Calculated properties

## GdPt5Al2 (I4/mmm)
optB86b-vdW+U results
net magnetic moment: 0.88 μB/atom

## In3Sn (Pm-3m)
DFT (r2SCAN) results
lattice constant a: 4.759 Å
density: 7.135 g/cm³
mean distance to the nearest neighbour: 3.365 Å

## Ba2LaZrO6 (C2/m), at 4 GPa
DFT (r2SCAN) results
density of states within about 0.2 eV of the Fermi level: 0.929 states/eV per atom

## MgPdO3 (R-3)
mTASK results
hole mass (harmonic mean over directions): 2.941 m_e

## chalcopyrite ZnSiAs2 (I-42d)
DFT (r2SCAN) results
theoretical smallest direct gap: 1.426 eV
experiment: smallest direct gap 2.13 eV (chalcopyrite, 298 K)

## MgO (Fm-3m), -2% uniaxial strain along [001]
optPBE-vdW results
energy relative to the unstrained cell: 3.263 meV/atom
uniaxial stress, positive in tension: -5.457 GPa

## CoNiAs (P-62m)
hybrid DFT (HSE06) results
formation energy: -0.05 eV/atom

## CsAg2ScP2O8 (P-3m1)
WC results
theoretical band gap: 2.19 eV

## HfZr2Cu (P4/mmm), (001)-plane biaxial strain: +1.6%, cell clamped out of plane
DFT (r2SCAN) results
theoretical band gap: 0.00 eV

## HfZr2 (I4/mmm)
DFT (r2SCAN) results
lattice constant a: 3.191 Å
lattice constant c: 13.56 Å
density: 8.683 g/cm³
mean distance to the nearest neighbour: 3.170 Å

## W2AgCuAl8 (P312)
EAM (force field) results
remark: doubtful: it relaxed to a cell whose proportions differ from the given one's by over 8%
shear modulus (Hill average): 29.11 GPa
Young's modulus (Hill average): 78.87 GPa
elastic constant C11: 150.8 GPa
elastic constant C12: 85.46 GPa
elastic constant C13: 55.96 GPa
elastic constant C33: 128.9 GPa

## Pt2Au3 (R-3m), biaxial ε∥ = +2%, (0001) plane
DFT (r2SCAN) results
density of states within about 0.2 eV of the Fermi level: 0.456 states/eV per atom
mean in-plane stress, positive in tension: 4.212 GPa

## NbSO (Pm)
r2SCAN+D3(BJ) results
density of states within about 0.4 eV of the Fermi level: 0.426 states/eV per atom
highest zone-centre vibration of the computed cell: 568.0 cm⁻¹

## Sr2BaBN3 (P4/mmm)
PET-OMAD-S (machine-learned potential) results
remark: doubtful: the cell is unstable against strain in DFT
elastic constant C11: 101.4 GPa
elastic constant C12: 38.69 GPa
elastic constant C13: 33.56 GPa
elastic constant C33: 151.4 GPa
elastic constant C44: -17.28 GPa

## ScGaAl2N4 (P3m1)
DFT-PBEsol results
long-wavelength refractive index (mean over directions): 2.364
birefringence (extraordinary less ordinary index): -0.016

## RbNaZnF6 (P312), constrained to the RbNaHgF6 lattice
DFT (r2SCAN) results
remark: doubtful: a missing or small moment may come from starting with too little spin, or none
theoretical band gap: 0.00 eV

## BaHgGa2Al (I-4m2)
DFT (r2SCAN) results
formation energy: -0.42 eV/atom

## HfPdAgCd (F-43m)
r2SCAN+rVV10 results
volume: 17.7 Å³/atom

## HgZn2S3 (R3m)
AM05+U results
mean electron effective mass: 0.13 m_e

## GaAlPN (Pmm2)
DFT-PBEsol results
volume: 15.1 Å³/atom

## ZrSi2C3 (Imm2), uniaxial strain ∥ [010]: -1.5%
HLE17 results
theoretical band gap: 1.06 eV

## Cu2CoSiS4 (I-42m)
hybrid DFT (HSE06) results
remark: not the ground state
net magnetic moment: 0.38 μB/atom

## Zr6Al2P (P-62m)
hybrid DFT (HSE06) results
density of states within about 0.2 eV of the Fermi level: 0.513 states/eV per atom

## ilmenite NiTiO3 (R-3), uniaxial strain ∥ [1-100]: +3%
DFT (r2SCAN) results
remark: not the ground state
largest spin moment on one atom: 1.658 μB
energy relative to the unstrained cell: 6.693 meV/atom
uniaxial stress, positive in tension: 7.162 GPa
experiment: unstrained NiTiO3 (R-3): ordered moment 2.25 μB (for Ni)